Compound	Space group	Case	measured	Method	Remark	Result
ordered SrZr0.5Ti0.5O3	Amm2, orthorhombic	-	-	TPSS	doubtful	hole mass (harmonic mean over directions) 1.283 m_e
LiCrRu2	Fm-3m, cubic	+0.5% biaxial strain in the (001) plane	-	GGA-PBE	-	density 8.731 g/cm³; mean distance to the nearest neighbour 2.526 Å; shortest distance from Cr to its first shell of neighbours 2.526 Å; longest distance from Cr to its first shell of neighbours 2.526 Å; strain normal to the (001) plane -0.536 %
GeGa2Te4	R3m, rhombohedral	-0.8% biaxial strain in the (0001) plane	-	rev-vdW-DF2	doubtful	density of states within about 0.2 eV of the Fermi level 0.252 states/eV per atom
ordered Ge0.75Si0.25	P3m1, trigonal	-0.75% biaxial strain in the (0001) plane	-	GFN1-xTB (tight binding)	-	volume 23.4 Å³ per atom
pyrophanite (manganese titanate)	R-3, rhombohedral	+1.12% shear strain between [1-100] and [11-20]	-	GGA-PBE	-	mean distance to the nearest neighbour 1.932 Å; shortest distance from Ti to its first shell of neighbours 1.890 Å; longest distance from Ti to its first shell of neighbours 2.122 Å
In4NPAs2	R3m, rhombohedral	-	-	PET-MAD-S 1.6 (machine-learned potential)	-	bulk modulus 69 GPa
TaSbO5	Pm	-	-	GGA-PBE	-	lowest optical phonon at the zone centre (negative if imaginary) 58.36 cm⁻¹; mean electronic relative permittivity 4.737; long-wavelength refractive index (mean over directions) 2.177
MoSSe	P-6m2, hexagonal	+0.5% uniaxial strain along [0001]	-	GFN1-xTB (tight binding)	doubtful: it relaxed to a cell whose proportions differ from the given one's by over 8%	energy relative to the unstrained cell 0.124 meV/atom; uniaxial stress, positive in tension 0.389 GPa
AsGaSe2Te	R3m, rhombohedral	-	-	r2SCAN+D3(BJ)	-	volume 23.9 Å³ per atom
ordered MgS0.2Te0.8	I4/mmm, tetragonal	-	-	PET-MAD-S 1.6 (machine-learned potential)	without LO-TO splitting	highest zone-center phonon 346 cm⁻¹
RuCoNi	P3m1, trigonal	+3% biaxial strain in the (0001) plane	-	GGA-PBEsol	-	density of states within about 0.2 eV of the Fermi level 1.504 states/eV per atom; mean Fermi velocity 2.871 10⁵ m/s; spin polarisation near the Fermi level -18.68 %; largest spin moment on one atom 1.425 μB; energy relative to the unstrained cell 33.24 meV/atom; mean in-plane stress, positive in tension 14.49 GPa
L10 ZnPt	P4/mmm	-	volume = 14.40 Å³/atom (diffraction)	PET-OMat-S (machine-learned potential)	-	volume 14.6 Å³ per atom
GeSi2N4	P2_1/m, monoclinic	-0.5% biaxial strain in the (100) plane	-	GFN1-xTB (tight binding)	-	volume 11.8 Å³ per atom
A15 trichromium silicide	-	at 16 GPa	Cr3Si (A15, Pm-3n) at ambient pressure: a = 4.556 Å; Cr3Si (Pm-3n) at ambient pressure: density = 6.4 g/cm³	GGA-PBE	-	lattice constant a 4.433 Å; density 7.017 g/cm³; mean distance to the nearest neighbour 2.282 Å; shortest distance from Si to its first shell of neighbours 2.478 Å; longest distance from Si to its first shell of neighbours 2.478 Å; change in volume -5.566 %
ordered IrNiSi0.5Ge0.5	P3m1, trigonal	at 2.5 GPa	-	WC	-	density of states within about 0.2 eV of the Fermi level 0.599 states/eV per atom
Li2TaSbO6	R-3, rhombohedral	-	-	SevenNet-0 (machine-learned potential)	-	formation energy -2.21 eV per atom
scheelite-type silver pertechnetate	I4_1/a, tetragonal	+3% uniaxial strain along [001]	unstrained AgTcO4 (I41/a): volume = 13.84 Å³/atom (100 K, diffraction)	PET-OMAD-S (machine-learned potential)	-	volume 13.2 Å³ per atom
Sc5AlN6	C2/m, monoclinic	-0.5% uniaxial strain along [100]	-	GGA-PBE	-	volume 11.0 Å³ per atom
KGaSe2	I-42d, tetragonal	-	-	PET-OMat-S (machine-learned potential)	-	formation energy -0.92 eV per atom
ordered Ge0.25Si0.75	P-4m2, tetragonal	-4.5% biaxial strain in the (001) plane	-	GGA-PBE	-	energy relative to the unstrained cell 45.82 meV/atom; mean in-plane stress, positive in tension -8.121 GPa
La5Sb3	P6_3/mcm, hexagonal	on the lattice of La5Pb3	-	r²SCAN	-	lowest optical phonon at the zone centre (negative if imaginary) 37.90 cm⁻¹
Pd4V2Si3	Amm2, orthorhombic	-	-	GGA-PBE	-	formation energy -0.42 eV per atom
Cr3GaO	Pm-3m, cubic	at 5 GPa	-	vdW-DF-cx	-	volume 10.8 Å³ per atom
AlBN2	Pmm2	at 1.5 GPa	-	PBE0	-	calculated band gap 4.74 eV